Computed values

hexagonal SnGe (tin germanide) (P6_3mc), ε_[0001] = -1.2%, uniaxial; GFN1-xTB (tight binding); V/N: 28.1 Å3/atom
trigonal GaAlN2 (gallium aluminum nitride) (P3m1), P3m1-type order, 33% pairs of dissimilar atoms; DFT (PBEsol); V/N: 10.9 Å3/atom
rhombohedral Mg2GeSiO6 (R3), -3.6% biaxial strain parallel to (0001); MACE-MPA-0+D3(BJ) (machine-learned potential); V/N: 8.8 Å3/atom
GdYNi7 (R-3m); PBE+U; V/N: 14.2 Å3/atom
SnSiGe (Cm), +0.8% biaxial strain in the (100) plane; SevenNet-l3i5 (machine-learned potential); V/N: 26.1 Å3/atom
tetragonal Sr2HfSnO6 (strontium hafnium tin oxide) (I4/m), ε_[110] = -1%, uniaxial; DFT (PBE); V/N: 13.7 Å3/atom
trigonal TaCrMoC3 (tantalum chromium molybdenum carbide) (P3m1); DFT (PBE); V/N: 10.2 Å3/atom
NiAs-type TiSb (P63/mmc); DFT (PBE); V/N: 22.2 Å3/atom [experimental value: volume 22.91 Å³/atom (diffraction)]
hexagonal AlN (aluminum nitride) (P6_3/mmc), initial structure: NiAs type; PET-OMat-S+D3(BJ) (machine-learned potential); V/N: 8.4 Å3/atom [experimental value: AlN (P63mc): volume 10.43 Å³/atom (diffraction)]
cubic ScIn3N4 (scandium indium nitride) (Pm-3m), -3% biaxial strain parallel to (001); DFT (PBE); V/N: 12.5 Å3/atom
trigonal InGaAl2N4 (indium gallium aluminum nitride) (P3m1), ε_[0001] = +1%, uniaxial; DFT (PBE); V/N: 12.3 Å3/atom
orthorhombic Ba3Al2Si2 (barium aluminum silicide) (Immm), +2% biaxial strain parallel to (010); PBE+D3; V/N: 31.7 Å3/atom [experimental value: unstrained Ba3Al2Si2 (Immm): volume 29.86 Å³/atom (diffraction)]
zinc-blende CdSe (F-43m), under 8 GPa pressure; DFT (PBE); V/N: 26.0 Å3/atom [experimental value: CdSe (P63mc) at ambient pressure: volume 28.05 Å³/atom (diffraction)]
orthorhombic Al3GaSb2As2 (Pmm2); SevenNet-l3i5 (machine-learned potential); V/N: 27.1 Å3/atom
CoAl4 (I4/mmm); DFT (PBEsol); V/N: 14.3 Å3/atom
tetragonal Fe5Co2Pt3 intermetallic (P4/mmm); MACE-MPA-0 (machine-learned potential); V/N: 13.2 Å3/atom
rhombohedral YScO3 (yttrium scandium oxide) (R32); SevenNet-0 (machine-learned potential); V/N: 13.5 Å3/atom
rhombohedral La2PbSnO6 (lanthanum lead tin oxide) (R-3), ε_[11-20] = +1.2%, uniaxial; DFT (PBE); V/N: 16.6 Å3/atom
WMoCSi (P3m1), -1% biaxial strain in the (0001) plane; DFT (PBE); V/N: 12.5 Å3/atom
Pb3CdSeTe3 (Pmmm); GFN1-xTB (tight binding); V/N: 28.6 Å3/atom
tetragonal HfO2 (hafnium oxide) (P4_2/nmc), +2% biaxial strain parallel to (001); optB88-vdW; V/N: 11.4 Å3/atom [experimental value: unstrained HfO2 (P21/c): volume 11.53 Å³/atom (diffraction)]
trigonal In2NP (P-3m1); r2SCAN+rVV10; V/N: 16.6 Å3/atom
orthorhombic AuInF4 (gold indium fluoride) (Cmmm); PET-MAD-S 1.6+D3(BJ) (machine-learned potential); V/N: 16.6 Å3/atom
orthorhombic HfGeZr2S8 (C222); DFT (PBE); V/N: 24.5 Å3/atom